DFT results

Q: What does r2SCAN+rVV10 give for NaAuCl2 in C2/m?
A: The atomic volume is 24.8 Å³ per atom.

Q: What does r²SCAN give for the lutetium mercury carbide Lu3HgC in Pm-3m, no. 221?
A: The atomic volume is 21.2 Å³ per atom.

Q: What does r²SCAN give for Al2(CN2)3 in C2/m, no. 12?
A: The atomic volume is 10.6 Å³ per atom.

As measured, Ag(BF4)F (P4/n) has a volume of 12.86 Å³/atom (diffraction).
Task: estimate the r²SCAN result for Ag(BF4)F in C2/c, no. 15.
Answer: atomic volume 14.4 Å³ per atom

Task: estimate the r2SCAN+D4 result for Ge2H3Cl2 in R3, no. 146.
Answer: atomic volume 20.1 Å³ per atom

Q: What does r2SCAN+rVV10 give for the cesium silver iodide Cs3AgI4 in I-43m, no. 217?
A: The atomic volume is 44.6 Å³ per atom.

As measured, CdPdF6 (R-3) has a volume of 13.40 Å³/atom (diffraction).
Task: estimate the r²SCAN result for the cadmium palladium fluoride CdPdF6 in R-3, no. 148.
Answer: atomic volume 13.5 Å³ per atom

Task: estimate the r2SCAN+rVV10 result for K2Cu2GeS4 in P2/c, no. 13.
Answer: atomic volume 21.0 Å³ per atom

Q: What does r²SCAN give for potassium yttrium carbonate (KY(CO3)2) in C2/c, no. 15?
A: The atomic volume is 13.0 Å³ per atom.

Q: What does PBE give for the calcium yttrium hydride CaY3H6 in P-3m1, no. 164?
A: The atomic volume is 14.5 Å³ per atom.

Q: What does r2SCAN+rVV10 give for the potassium palladium carbide K2PdC2 in P-3m1, no. 164?
A: The atomic volume is 23.3 Å³ per atom.

In the lab, LaMg3 (Fm-3m) shows a volume of 26.16 Å³/atom (diffraction).
Q: What does r²SCAN give for D03 LaMg3?
A: The atomic volume is 26.3 Å³ per atom.

Task: estimate the PBE result for the titanium tantalum carbide Ti2TaC2 in C2/m, no. 12.
Answer: atomic volume 12.4 Å³ per atom

Task: estimate the r²SCAN result for the sodium manganese nitride NaMn2N3 in C2, no. 5.
Answer: atomic volume 9.5 Å³ per atom

As measured, KLaTe2 (R-3m) has a volume of 38.36 Å³/atom (diffraction).
Task: estimate the PBE result for the potassium lanthanum telluride KLaTe2 in R-3m, no. 166.
Answer: atomic volume 39.7 Å³ per atom

In the lab, MnPtF6 (R-3) shows a volume of 13.30 Å³/atom (diffraction).
Task: estimate the r²SCAN result for the manganese platinum fluoride MnPtF6 in R-3, no. 148.
Answer: atomic volume 13.3 Å³ per atom